Er2CuGe4O12 (P-1): theory against experiment

Volume. In the lab it is 13.07 Å³/atom (diffraction). Calculations give 12.99 Å³/atom with r2SCAN+U, 13.53 Å³/atom with GGA-PBE and 12.99 Å³/atom with r²SCAN.